Simulation summary

We ran DFT-PBEsol on a sheet of InGaS2 and found that its lattice parameter a is 3.692 Å, its average nearest-neighbour interatomic distance is 2.426 Å, its thickness d from the bottommost to the topmost atom is 4.919 Å, its minimum first-shell coordination distance d$_{min}$ of S is 2.370 Å and its longest S–neighbour distance in the first coordination sphere is 2.482 Å.
We ran PBE+D3(BJ) on tetragonal bismuthyl chloride (under uniaxial strain of -2% in the [001] direction) and found that its lattice parameter a is 3.923 Å, its c lattice constant is 7.182 Å, its ρ$_{calc}$ is 7.825 g/cm³, its average nearest-neighbour interatomic distance is 2.576 Å, its minimum first-shell coordination distance d$_{min}$ of O is 2.332 Å and its longest O–neighbour distance in the first coordination sphere is 2.332 Å. Measurements on unstrained BiOCl (P4/nmm) find a = 3.887, c = 7.354 Å (single crystal, single-crystal X-ray diffraction). Measurements on unstrained BiOCl (tetragonal, P4/nmm) find a density of 7.72 g/cm³ (298 K).
We ran PBE+D3(BJ) on Hf$_{2}$TaS$_{5}$Se (space group #156) (under uniaxial strain of +2% in the [1-100] direction) and found that its lattice parameter a is 3.576 Å, its c lattice constant is 17.40 Å, its ρ$_{calc}$ is 6.778 g/cm³, its average nearest-neighbour interatomic distance is 2.527 Å, its minimum first-shell coordination distance d$_{min}$ of Ta is 2.494 Å and its longest Ta–neighbour distance in the first coordination sphere is 2.633 Å.
When Sn2SSe3 (space group P3m1) (-1% biaxial strain in the (0001) plane) is calculated with PBE+D3(BJ), the lattice parameter a is 3.759 Å, the c lattice constant is 12.03 Å, the ρ$_{calc}$ is 5.710 g/cm³, the average nearest-neighbour interatomic distance is 2.676 Å, the minimum first-shell coordination distance d$_{min}$ of Sn is 2.615 Å and the longest Sn–neighbour distance in the first coordination sphere is 2.710 Å.
We ran DFT-PBEsol on SrCuP (space group #194) and found that its lattice parameter a is 4.059 Å, its c lattice constant is 8.422 Å, its ρ$_{calc}$ is 5.033 g/cm³ and its average nearest-neighbour interatomic distance is 2.613 Å. When it is measured, a = 4.146, c = 8.376 Å (X-ray diffraction).
When Sr2MnNbO6 (space group I4/mmm) is calculated with PBE+U, the lattice parameter a is 5.770 Å and the c lattice constant is 7.834 Å.
When spinel-type Fe$_{2}$AlO$_{4}$ (-1.5% biaxial strain parallel to (111)) is calculated with DFT-PBEsol, the lattice parameter a is 8.218 Å, the ρ$_{calc}$ is 4.853 g/cm³, the average nearest-neighbour interatomic distance is 1.858 Å, the minimum first-shell coordination distance d$_{min}$ of O is 1.779 Å, the longest O–neighbour distance in the first coordination sphere is 1.786 Å and the strain along the (111) plane normal is 1.512 %. In the lab, unstrained Fe2AlO4 (Fd-3m) shows a = 8.31 Å (powder XRD).
When NbWS$_{2}$Se$_{2}$ (space group #187) (under uniaxial strain of +1.5% in the [0001] direction) is calculated with PBE+D3(BJ), the lattice parameter a is 3.272 Å, the c lattice constant is 12.59 Å, the ρ$_{calc}$ is 7.095 g/cm³, the average nearest-neighbour interatomic distance is 2.503 Å, the minimum first-shell coordination distance d$_{min}$ of Nb is 2.570 Å and the longest Nb–neighbour distance in the first coordination sphere is 2.570 Å.
When Cu2GaAlO4 (space group P-3m1) is calculated with DFT-PBEsol, the lattice parameter a is 2.912 Å, the c lattice constant is 11.37 Å, the ρ$_{calc}$ is 5.726 g/cm³ and the average nearest-neighbour interatomic distance is 1.875 Å.
We ran DFT-PBE on V2GaN (space group P63/mmc) (-1% uniaxial strain along [0001]) and found that its lattice parameter a is 2.935 Å, its c lattice constant is 12.64 Å, its ρ$_{calc}$ is 6.538 g/cm³, its average nearest-neighbour interatomic distance is 2.174 Å, its minimum first-shell coordination distance d$_{min}$ of N is 2.000 Å and its longest N–neighbour distance in the first coordination sphere is 2.000 Å. Measurements on unstrained V2GaN (Cr2AlC type, P63/mmc) find c = 12.93 Å.
We ran r2SCAN+rVV10 on beta-germanium monotelluride and found that its lattice parameter a is 5.945 Å, its ρ$_{calc}$ is 6.330 g/cm³, its average nearest-neighbour interatomic distance is 2.972 Å and its shortest interatomic distance involving Ge is 2.972 Å. Measurements on it find a = 6.01 Å (β, rock-salt, high-temperature phase, stable above 630-700 K) and a density of 6.14 g/cm³ (halite).
When InGaAlP3 (space group Imm2) is calculated with DFT-PBEsol, the lattice parameter a is 3.946 Å, the b is 3.954 Å, the c lattice constant is 16.82 Å, the ρ$_{calc}$ is 3.852 g/cm³, the average nearest-neighbour interatomic distance is 2.397 Å and the minimum first-shell coordination distance d$_{min}$ of Ga is 2.372 Å.
We ran DFT-PBE on ordered Ge$_{1.5}$Si$_{1.5}$N$_{4}$ (space group #6) (-2.4% biaxial strain parallel to (100)) and found that its lattice parameter a is 7.979 Å, its b is 2.953 Å, its c lattice constant is 7.714 Å, its ρ$_{calc}$ is 4.309 g/cm³, its average nearest-neighbour interatomic distance is 1.765 Å and its minimum first-shell coordination distance d$_{min}$ of Si is 1.733 Å.
When LiPt$_{6}$Zn (space group #123) is calculated with DFT-PBEsol, the lattice parameter a is 3.849 Å, the c lattice constant is 7.693 Å, the ρ$_{calc}$ is 18.11 g/cm³ and the average nearest-neighbour interatomic distance is 2.712 Å.
We ran DFT-PBE on beta-trisilicon tetranitride (under uniaxial strain of +0.75% in the [0001] direction) and found that its lattice parameter a is 7.650 Å, its c lattice constant is 2.947 Å, its ρ$_{calc}$ is 3.119 g/cm³, its average nearest-neighbour interatomic distance is 1.744 Å, its minimum first-shell coordination distance d$_{min}$ of N is 1.742 Å and its longest N–neighbour distance in the first coordination sphere is 1.754 Å. In the lab, unstrained Si3N4 (β, P63/m) shows a = 7.608, c = 2.91 Å and a density of 3200 kg/m³.
We ran DFT (r2SCAN) on InAl$_{2}$P$_{2}$As (space group #156) and found that its lattice parameter a is 4.019 Å, its c lattice constant is 9.860 Å, its ρ$_{calc}$ is 3.681 g/cm³ and its average nearest-neighbour interatomic distance is 2.422 Å.
When Ba$_{2}$LaNbO$_{6}$ (space group #12) is calculated with DFT-PBE, the lattice parameter a is 10.61 Å, the b is 6.138 Å, the c lattice constant is 6.205 Å, the ρ$_{calc}$ is 6.054 g/cm³, the average nearest-neighbour interatomic distance is 2.199 Å and the lattice parameter β (conventional cell) is 125.1 degrees.
When Al$_{3}$B$_{5}$C (space group #38) is calculated with DFT-PBE, the lattice parameter a is 3.499 Å, the b is 2.930 Å, the c lattice constant is 15.26 Å, the ρ$_{calc}$ is 3.121 g/cm³ and the average nearest-neighbour interatomic distance is 1.914 Å.
When WHf2SiO8 (space group P3m1) (at 2 GPa) is calculated with DFT-PBEsol, the lattice parameter a is 5.843 Å, the c lattice constant is 10.13 Å, the ρ$_{calc}$ is 3.865 g/cm³, the average nearest-neighbour interatomic distance is 1.767 Å, the minimum first-shell coordination distance d$_{min}$ of W is 1.845 Å and the longest W–neighbour distance in the first coordination sphere is 1.865 Å.
We ran DFT-PBEsol on YSc$_{2}$Al$_{3}$N$_{6}$ (space group #12) (-2% biaxial strain parallel to (001)) and found that its lattice parameter a is 5.180 Å, its b is 9.242 Å, its c lattice constant is 5.301 Å, its ρ$_{calc}$ is 4.699 g/cm³, its average nearest-neighbour interatomic distance is 2.037 Å and its minimum first-shell coordination distance d$_{min}$ of Y is 2.258 Å.
We ran DFT-PBE on In$_{5}$GaP$_{2}$Sb$_{4}$ (space group #8) (+2% biaxial strain parallel to (001)) and found that its lattice parameter a is 23.79 Å, its b is 4.574 Å, its c lattice constant is 7.701 Å, its ρ$_{calc}$ is 5.031 g/cm³, its average nearest-neighbour interatomic distance is 2.677 Å and its minimum first-shell coordination distance d$_{min}$ of In is 2.594 Å.
When double perovskite Ba2NiMoO6 (space group Fm-3m) (at 4.5 GPa) is calculated with DFT-PBE, the lattice parameter a is 8.030 Å, the ρ$_{calc}$ is 6.739 g/cm³, the average nearest-neighbour interatomic distance is 2.129 Å and the mean bond length between the Ni site and its 6 nearest neighbours is 2.082 Å. In the lab, Ba2NiMoO6 (Fm-3m) at ambient pressure shows a = 8.049 Å (diffraction).
When In$_{5}$GaN$_{6}$ (space group #8) is calculated with DFT-PBE, the lattice parameter a is 6.077 Å, the b is 10.54 Å, the c lattice constant is 6.076 Å, the ρ$_{calc}$ is 6.587 g/cm³, the average nearest-neighbour interatomic distance is 2.092 Å and the lattice parameter β (conventional cell) is 109.4 degrees.
We ran rev-vdW-DF2 on WMo$_{3}$Se$_{2}$Te$_{6}$ (space group #156) (+3% biaxial strain parallel to (0001)) and found that its lattice parameter a is 3.581 Å, its c lattice constant is 27.19 Å, its ρ$_{calc}$ is 7.673 g/cm³, its average nearest-neighbour interatomic distance is 2.695 Å, its minimum first-shell coordination distance d$_{min}$ of Mo is 2.596 Å and its longest Mo–neighbour distance in the first coordination sphere is 2.750 Å.